DFT results

| formula | space group | system | theory | remark | result | experiment |
|---|---|---|---|---|---|---|
| Th2CN | R-3m | (10-14) surface | r²SCAN | - | work function 1.69 eV | - |
| GaAs incorporating 35% AlAs and 10^16.4 zinc atoms per cm³, grown at 675 °C with anion share 1 under a hydrogen pressure of 10^−1 bar and subsequently heat-treated at 400 °C | - | - | Our DFT code (r²SCAN) | in holes, at the solubility limit | log10 of the doping limit per cm³ 19.70 | - |
| Si(001) surface with an additional 3 Cl, 1 P and 1 Si atoms (configuration 082105) | - | - | r²SCAN | - | energy from the start -1.89 eV | - |
| cubic Ca3 Ir1 O1 | Pm3̄m, #221 | (110) facet | r²SCAN | - | surface energy 0.73 J/m² | - |
| tetragonal CmZnAsO | P4/nmm, #129 | - | r²SCAN | - | density 9.36 g/cm³; energy above competing phases -91 meV/atom; cohesive energy 4.67 eV/atom | - |
| orthorhombic Co1 Dy1 Si1 | Pnma, #62 | - | r²SCAN | - | volume 16.5 Å³ per atom | volume = 16.86 Å³/atom (diffraction) |
| trigonal Gd2 I2 Sn1 | P3̄m1, #164 | - | r²SCAN+rVV10 | - | calculated least direct gap 0.53 eV | - |
| monoclinic ordered Cd₀.₆Zn₀.₄S | C2, #5 | - | r²SCAN+rVV10 | - | net moment 0.00 μB per atom | - |
| silicon doped with 3×10¹³ cm⁻³ of antimony at a strain of −0.025% | - | - | VASP (PBEsol) | the next with an even envelope | splitting to the next level 6.54 meV | - |
| hexagonal Ba3 Sc1 Se3 Te2 | P6₃/mcm, #193 | (101̄0) facet | r²SCAN+rVV10 | - | work function 2.21 eV | - |
| 2.5% compressively strained H/Ge₅/methyl film with a sheet electron concentration of 12×10¹² cm⁻² | - | - | Quantum ESPRESSO (PBE, charged gate) | - | Stark shift of the gap -36 meV; gate voltage 1.98 V; capacitance-equivalent thickness 1.69 nm | - |
| rhombohedral Al1 Mg2 O6 Ta1 | R3, #146 | - | r²SCAN | - | net moment 0.00 μB per atom | - |
| Σ5(100) twist GB in Cu with co-segregated Ag and Zr | - | - | GGA-PBE | - | work of separation 2.38 J/m²; segregation energy -0.677 eV per solute; embrittling potency -0.125 eV per solute; segregation energy of the least bound solute -0.377 eV | - |
| cubic Li3 P1 | Fm3̄m, #225 | compare: structure | GGA-PBE | - | volume in PBE 13.07 Å³ per atom; formation energy in PBE -0.688 eV per atom | Li3 P1 (P63/mmc): volume = 14.63 Å³/atom (167 K, diffraction) |
| tetragonal Ba1 O5 Pt1 Y2 | P4/mbm, #127 | - | r²SCAN | - | energy of formation -2.96 eV per atom | - |
| hexagonal Au1 S2 Ta1 | P6̄m2, #187 | - | GGA-PBE | - | net moment 0.00 μB per atom | - |